Tb₂Mn₃Zn₉ in Cmcm, orthorhombic by PBE -> volume 17 A^3/atom
K₂MnF₄ (potassium tetrafluoromanganate(II)) in I4/mmm, tetragonal by PBE+U -> volume 17 A^3/atom
ordered In₀.₂₅Ga₀.₅Sc₀.₂₅N in P-42m, tetragonal by PBE -> volume 13 A^3/atom
alpha-cesium chloride in Pm-3m, cubic, (001) biaxial strain, ε = +1.5% by CHGNet 0.3.0 (machine-learned potential) -> volume 38 A^3/atom; vs observed: unstrained CsCl (Pm-3m): volume = 34.84 Å³/atom (diffraction)
WSeS (tungsten sulfoselenide) in P-3m1, trigonal, +2.4% axial strain in the [1-100] direction by PET-OMat-S+D3(BJ) (machine-learned potential) -> volume 19 A^3/atom
Ti₂CN in Pmm2, orthorhombic, (100) biaxial strain, ε = -1.2% by r²SCAN -> volume 10 A^3/atom
rock-salt yttrium monosulfide, under 4.5 GPa by WC -> volume 20 A^3/atom; vs observed: YS (Fm-3m) at ambient pressure: volume = 20.65 Å³/atom (diffraction)
TaNbAsP in Imm2, -2.4% biaxial strain in the (010) plane by SCAN -> volume 16 A^3/atom
Ga₆NP₂As₃ in P3m1, trigonal by GFN1-xTB (tight binding) -> volume 22 A^3/atom
CsCl-type TiFe by WC -> volume 12 A^3/atom; vs observed: volume = 13.18 Å³/atom (diffraction)
CaMg2Bi2 in P-3m1 by r²SCAN -> volume 30 A^3/atom; vs observed: volume = 29.57 Å³/atom (173 K, diffraction)
ordered GaTe₀.₅S₀.₅ in Fmmm, orthorhombic by r²SCAN -> volume 26 A^3/atom
greenockite (cadmium sulphide) by PBE+D3(BJ) -> volume 25 A^3/atom; vs observed: volume = 25.12 Å³/atom (diffraction)
CuBiF4 in R-3m, at 7.5 GPa by PET-OMat-S (machine-learned potential) -> volume 13 A^3/atom
PbCl₂ (lead(II) chloride) in Fm-3m, cubic by SevenNet-0 (machine-learned potential) -> volume 30 A^3/atom; vs observed: PbCl2 (Pnma): volume = 25.91 Å³/atom (diffraction)
LN-type zinc metastannate, -1% axial strain in the [11-20] direction by rigid-ion Morse (force field) -> volume 11 A^3/atom